Q: What does PBEsol give for orthorhombic strontium plumbate (remark: doubtful)?
A: The average ε∞ is 6.473 and the zero-frequency electronic refractive index (directional average) is 2.544.

Q: What does MACE-MPA-0 (machine-learned potential) give for hexagonal Sc4SnB2Se in P-6m2?
A: The lowest optical-branch frequency at the BZ center (negative for an imaginary mode) is 48.65 cm⁻¹.

Q: What does r2SCAN give for tetragonal YSc2InN4 in P4/mmm (remark: doubtful: two programs disagree under PBEsol)?
A: The lowest optical-branch frequency at the BZ center (negative for an imaginary mode) is 84.80 cm⁻¹.

Task: estimate the r2SCAN result for orthorhombic ordered Si0.75Ge0.25O2 in Pmmm (remark: without LO-TO splitting).
Answer: highest Γ-point phonon frequency 946 cm⁻¹

Task: estimate the PET-OMAD-S (machine-learned potential) result for orthorhombic RuW2C2N in Amm2.
Answer: volume 10.1 A^3/atom

Task: estimate the rVV10 result for rhombohedral Ge2O3 in R-3.
Answer: theoretical smallest valence-to-conduction band gap at the same k-point 3.265 eV

Task: estimate the AM05 result for Cd4SnTe5 in R3m.
Answer: average electron effective mass 0.15 m₀

Q: What does HSE06+D3 give for monoclinic SiSSe in C2/m (under an applied pressure of 2 GPa)?
A: The theoretical smallest valence-to-conduction band gap at the same k-point is 3.584 eV.

Task: estimate the r2SCAN result for monoclinic ZnSiAsSb in Cc (remark: doubtful).
Answer: average electron effective mass 0.17 m₀

Task: estimate the r2SCAN result for rhombohedral Lu3InS6 in R3.
Answer: hole eff. mass (directional harmonic avg.) 0.548 m₀

Task: estimate the LDA result for Sb2AsS2 in C2/m (at 2 GPa).
Answer: volume 22.0 A^3/atom
In experiments on Sb2AsS2 (C2/m) at ambient pressure, the volume is 24.04 Å³/atom (diffraction).

Q: What does HSE06 give for La4Lu2O9 in P-3m1?
A: The formation energy from the elements is -3.50 eV atom⁻¹.

Task: estimate the Hartree-Fock result for cubic LiScNiSi in F-43m ((001) biaxial strain, ε = -1.2%).
Answer: volume 14.0 A^3/atom

Q: What does r2SCAN give for orthorhombic Ta2Nb3Bi in Amm2?
A: The average distance from Ta to its 8 nearest neighbors is 2.913 Å.

Task: estimate the vdW-DF2 result for rhombohedral caesium niobate in R3m (remark: without LO-TO splitting).
Answer: highest Γ-point phonon frequency 654 cm⁻¹

Task: estimate the r2SCAN+rVV10 result for trigonal CuNiIn3 in P3m1 (constrained to the PdNiIn3 lattice).
Answer: density of states N(E) averaged over approximately EF ± 0.2 eV 0.239 states/eV per atom